Calculated properties

Q: What does PBE give for CoCaP (space group I4<sub>1</sub>md)?
A: The ΔE<sub>f</sub> is -0.75 eV/atom.

Task: estimate the PBEsol result for Rb2WCl6 (space group Fm-3m).
Answer: D(E) averaged from about 0.2 eV below to about 0.2 eV above E<sub>F</sub> 1.147 states/eV per atom, VRH shear modulus G 8.34 GPa, E<sub>Hill</sub> 21.17 GPa, stiffness matrix element C11 23.08 GPa, stiffness matrix element C12 11.33 GPa and stiffness matrix element C44 10.55 GPa

Q: What does PBEsol give for RuLaSr<sub>2</sub>O<sub>6</sub> (space group R-3) (remark: not the ground state)?
A: The stiffness matrix element C44 is 37.48 GPa, the highest spin magnetic moment among all atomic sites is 1.507 Bohr magnetons, the polycrystalline Poisson's ratio ν (Hill average) is 0.353, the isotropic aggregate V<sub>P</sub> is 5.574 km s⁻¹, the S-wave velocity of the polycrystalline material is 2.658 km s⁻¹ and the Debye temperature (elastic) is 364.9 K.

Task: estimate the HSE06@PBE result for ordered Mg<sub>0.375</sub>Zn<sub>0.625</sub>O (space group P3m1) (+2% biaxial strain in the (11-20) plane).
Answer: calculated minimum direct energy gap 2.780 eV

Task: estimate the MACE-MPA-0 (machine-learned potential) result for CdZn6O7 (space group Imm2) (+1.6% biaxial strain in the (010) plane).
Answer: volume per atom 13.2 A^3/atom

Task: estimate the LDA result for ordered InCl<sub>0.25</sub>I<sub>0.75</sub> (space group P3m1).
Answer: bulk modulus K 20 GPa

Q: What does WC give for Hf2WVO8 (space group Cmmm)?
A: The volume per atom is 11.7 A^3/atom.

Task: estimate the LDA result for Na2MgZn (space group P63/mmc) (remark: without LO-TO splitting).
Answer: ω<sub>max</sub>(Γ) 212 cm-1

Task: estimate the PBE result for η-AuSn4 (space group Ccce).
Answer: volume per atom 26.1 A^3/atom
Experiment gives AuSn4 (Aea2) a volume of 24.84 Å³/atom (diffraction).

Q: What does PBE give for Al<sub>6</sub>GaSb<sub>7</sub> (space group I-4m2)?
A: The volume per atom is 30.4 A^3/atom.

Task: estimate the PBE+U result for GaFeAg<sub>2</sub>F<sub>7</sub> (space group Imma).
Answer: magnetization M 0.00 μB/atom

Task: estimate the r2SCAN result for Sc3AlGaN5 (space group Imm2) (+2.25% biaxial strain in the (010) plane).
Answer: lowest zone-centre optic mode frequency (negative when imaginary) 99.51 cm-1, average ε<sub>∞</sub> 8.080 and directionally averaged long-wavelength refractive index 2.842

Q: What does PW91 give for MoTiHfN<sub>3</sub> (space group P3m1)?
A: The D(E) averaged from about 0.2 eV below to about 0.2 eV above E<sub>F</sub> is 0.519 states/eV per atom.

Task: estimate the RPBE result for manganese metal (space group Im-3m) (remark: not the ground state; doubtful: the cell isn't fully relaxed).
Answer: calculated band-gap energy 0.00 eV
Experiment gives Mn (P4132) a band gap of 0 eV (a metal, no gap).

Task: estimate the PBE result for SnCr<sub>3</sub>O (space group P-4m2).
Answer: volume per atom 13.5 A^3/atom

Task: estimate the r2SCAN result for Co<sub>3</sub>FeNb<sub>2</sub> (space group P6<sub>3</sub>/mmc).
Answer: D(E) averaged from about 0.4 eV below to about 0.4 eV above E<sub>F</sub> 1.118 states/eV per atom, spin polarisation near the Fermi level -7.61 % and highest spin magnetic moment among all atomic sites 2.727 Bohr magnetons

Q: What does PBE give for ScZn<sub>2</sub>CuSe<sub>4</sub> (space group I-42m) (remark: without LO-TO splitting)?
A: The ω<sub>max</sub>(Γ) is 271 cm-1.

Task: estimate the MACE-MPA-0 (machine-learned potential) result for ordered In<sub>0.5</sub>Al<sub>0.5</sub>N (space group P3m1).
Answer: volume per atom 13.2 A^3/atom

Task: estimate the PBEsol result for TaTiSiGe (space group Pmmm) (+1.5% biaxial strain in the (001) plane).
Answer: cell length a 3.627 Å, lattice constant b 4.660 Å, cell length c 7.413 Å, calculated density 8.736 g cm⁻³, avg. NN distance r<sub>NN</sub> 2.578 Å and shortest bond length from Ta to its first coordination sphere 2.621 Å

Q: What does optB88-vdW give for Sn<sub>2</sub>CuAu (space group P-3m1)?
A: The lowest zone-centre optic mode frequency (negative when imaginary) is 79.65 cm-1.

Task: estimate the PBE result for ordered In<sub>0.4</sub>Ga<sub>0.4</sub>Al<sub>0.2</sub>N (space group C222<sub>1</sub>) (+1% uniaxial strain along [010], other dimensions held).
Answer: hole effective mass m<sub>h</sub>* harmonically averaged over directions 0.252 m_0, strain energy E<sub>s</sub> 0.799 meV per atom and applied uniaxial stress (σ > 0 for tension) 2.152 GPa

Task: estimate the vdW-DF-cx result for WMo (space group Cmme).
Answer: lowest zone-centre optic mode frequency (negative when imaginary) 106.4 cm-1

Q: What does PBEsol give for palladium?
A: The calculated density is 12.11 g cm⁻³, the avg. NN distance r<sub>NN</sub> is 2.743 Å, the cell length a is 3.879 Å and the mean Pd-site bond distance (CN = 12) is 2.743 Å.
In experiments on it, the density is 12.02 g/cm³ (at STP) and a = 3.88 Å.

Q: What does PET-OMAD-S (machine-learned potential) give for Sn<sub>8</sub>AuPd (space group C222) (+1.12% shear strain between [001] and [100])?
A: The strain energy E<sub>s</sub> is 0.337 meV per atom and the shear stress component is 0.401 GPa.